Si₅GeN₈ (space group Pm, No. 6), +1.5% (001) biaxial strain, out-of-plane dimension fixed / GFN1-xTB (tight binding) / electron band mass 0.94 m_e
Sb2Te3 (space group Pnma) / DFT-LDA (remark: doubtful) / calculated energy band gap 0.30 eV [experiment: Sb2Te3 (rhombohedral, R-3m): band gap 0.3 eV]
ReO3-type molybdenum trioxide (space group Pm3̄m, No. 221), constrained to the ReO₃ lattice / DFT (PBEsol) / G_VRH 119.2 GPa / E_Hill 307.3 GPa / elastic stiffness constant C12 55.61 GPa / elastic stiffness constant C44 61.41 GPa / aggregate shear-wave velocity V_S 5.164 km/s / Debye temperature from elastic constants 722.6 K [experiment: unstrained MoO3 (Pnma): Debye temperature 340 K (calorimetric, specific heat)]
intermetallic FePt₂Mn (space group Pmmm, No. 47), uniaxially strained by -3% along [010] / DFT (PBEsol) (remark: doubtful) / E(ε) − E(0) 7.626 meV per atom
beta-NaFeO2-type lithium thiogallate / DFT (PBEsol) / atomic volume 20.2 Å³/atom [experiment: volume 20.01 Å³/atom (diffraction)]
lead zirconium tantalum oxide Pb₂ZrTaO₆ (space group P4/mmm, No. 123), -1.5% (001) biaxial strain / r2SCAN meta-GGA / (001) out-of-plane strain 1.000 %
intermetallic La₂In₃Sn₂Pb (space group Pmmm, No. 47) / DFT (PBE) / formation energy -0.53 eV per atom
SnSi₇C₄Ge₄ (space group P3m1, No. 156) / GFN1-xTB (tight binding) (remark: without LO-TO splitting) / top zone-centre optical mode 693 cm⁻¹
HfSi₅N₈ (space group R3̄m, No. 166) / PET-OMat-S (machine-learned potential) (remark: without LO-TO splitting) / top zone-centre optical mode 920 cm⁻¹
hafnium titanium niobium nitride Hf₂TiNb₂N₅ (space group R3m, No. 160) / DFT (PBEsol) (remark: doubtful) / density of states N(E) averaged over approximately E_F ± 0.2 eV 0.354 states/eV per atom
Al₃AsSb₂ (space group P3m1, No. 156), shear strain of +4.5% between the [0001] and [11̄00] directions / r²SCAN+rVV10 / E(ε) − E(0) 5.458 meV per atom / τ_shear 1.452 GPa
potassium hexachlorotantalate(IV) (K₂TaCl₆) (space group Fm3̄m, No. 225), pressurized to 1 GPa / DFT (PBEsol) / calculated energy band gap 0.00 eV